compound & space group & case & expt. & functional & theoretical band gap [eV] \\
\hline
ZB GaAs(110) surface & - & slab thickness = 16.3 Å & bulk GaAs (zincblende, F-43m): band gap 1.42 eV (300 K, spectroscopic ellipsometry) & PBE+D4 & 0.67 \\
chalcopyrite CuInS2(110) surface & I-42d & slab thickness = 7.9 Å & bulk CuInS2 (chalcopyrite, I-42d): band gap 1.55 eV & r2SCAN+D3(BJ) & 0.87 \\
GaAlO3(0001) surface & R-3 & slab thickness = 8.9 Å & GaAlO3 (alloy, R-3c): band gap 6.45 eV (film, XPS energy-loss onset) & HSE06@PBE & 5.23 \\
thortveitite-type Cd2V2O7 & - & - & - & B3LYP & 4.18 \\